{"formula": "Cr2C", "sg": "I4/mcm", "xc": "DFT (PBEsol)", "mean atomic volume [Å³ per atom]": 9}
{"formula": "Ba2PtPdPb4", "sg": "Amm2", "xc": "MACE-MPA-0 (machine-learned potential)", "mean atomic volume [Å³ per atom]": 30}
{"formula": "Cd2Zn4STe2Se3", "sg": "Cm", "case": "-3% biaxial strain in the (001) plane", "xc": "Stillinger-Weber (force field)", "mean atomic volume [Å³ per atom]": 25}
{"formula": "CoReS4", "sg": "Cmmm", "xc": "r2SCAN meta-GGA", "mean atomic volume [Å³ per atom]": 17}
{"formula": "Na2ScBiSe2S2", "sg": "P2/m", "case": "+0.5% biaxial strain in the (001) plane", "xc": "SevenNet-0+D3(BJ) (machine-learned potential)", "mean atomic volume [Å³ per atom]": 23}
{"formula": "Bi3SbSeTe5", "sg": "Pm", "case": "-0.5% biaxial strain in the (001) plane", "xc": "r2SCAN+D3(BJ)", "mean atomic volume [Å³ per atom]": 33}
{"formula": "PbSiGe2", "sg": "Amm2", "case": "+0.8% uniaxial strain along [100]", "xc": "PET-OMat-S (machine-learned potential)", "mean atomic volume [Å³ per atom]": 27}
{"formula": "Cd5Be3S7Te", "sg": "Cm", "case": "-1% uniaxial strain along [010]", "xc": "HSE06 hybrid DFT", "mean atomic volume [Å³ per atom]": 22}
{"formula": "Cs2Rh2NiS4", "sg": "Cmme", "xc": "PET-OMAD-S (machine-learned potential)", "mean atomic volume [Å³ per atom]": 24}
{"formula": "Ta3WTi2C6", "sg": "P-3m1", "case": "+1% uniaxial strain along [11-20]", "xc": "HSE06 hybrid DFT", "mean atomic volume [Å³ per atom]": 11}
{"formula": "Mg2InN", "sg": "R-3m", "xc": "r2SCAN meta-GGA", "mean atomic volume [Å³ per atom]": 17}
{"formula": "H3Se2", "sg": "P1", "case": "at 4 GPa", "xc": "rev-vdW-DF2", "mean atomic volume [Å³ per atom]": 13}
{"formula": "Hf3Pd", "sg": "Pm-3n", "xc": "r2SCAN meta-GGA", "mean atomic volume [Å³ per atom]": 20}
{"formula": "LaCoIn6", "sg": "P4/mmm", "xc": "DFT (PBEsol)", "mean atomic volume [Å³ per atom]": 24}
{"formula": "BaFeO2H", "sg": "P4/mmm", "case": "spins parallel", "xc": "r2SCAN meta-GGA", "remark": "doubtful", "mean atomic volume [Å³ per atom]": 12}
{"formula": "C10H4Br4N2", "sg": "Cc", "case": "at 4 GPa", "xc": "r2SCAN+D3(BJ)-ATM", "mean atomic volume [Å³ per atom]": 13, "measured": "C10H4Br4N2 (Cc) at ambient pressure: volume 15.21 Å³/atom (110 K, diffraction)"}